{"formula": "AgAuAs2O6", "sg": "C2/c", "xc": "r²SCAN+D3(BJ)-ATM", "remark": "doubtful: it includes the strain energy of another functional's geometry", "formation energy [eV/atom]": -0.81}
{"formula": "CdSnPAs", "sg": "R3m", "xc": "GGA-PBEsol", "average DOS within approximately ±0.2 eV of the Fermi level [states/eV per atom]": 0.233, "average Fermi velocity [10⁵ m/s]": 3.783}
{"formula": "PdAu", "sg": "R-3m", "xc": "CHGNet 0.3.0 (machine-learned potential)", "atomic volume [Å³ per atom]": 16.7}
{"formula": "KCl", "xc": "GGA-PBE", "lattice parameter along the a axis [angstrom]": 6.382, "experiment": "a = 6.29 Å (298 K)"}
{"formula": "WO3", "sg": "P4/nmm", "case": "neutral O vacancy (next to 2 W), 32-atom cell", "xc": "DFT-LDA", "theoretical widest band gap in the vicinity of the Fermi level [eV]": 0.737, "theoretical HOMO-LUMO gap [eV]": 0.000, "experiment": "WO3 (P21/c): band gap 2.6 eV (n-type)"}
{"formula": "IrCo2Pt", "sg": "I-4m2", "xc": "SevenNet-l3i5 (machine-learned potential)", "bulk elastic modulus [GPa]": 270}
{"formula": "AlB2-type ZrB2", "sg": "P6/mmm", "case": "(11-20) surface, 4.7 Å film", "xc": "GGA-PBE", "theoretical E_gap [eV]": 0.00}
{"formula": "WSeTe", "sg": "R3m", "case": "two-dimensional crystal, 1 layer", "xc": "B3LYP", "remark": "doubtful", "EA [eV]": 2.64}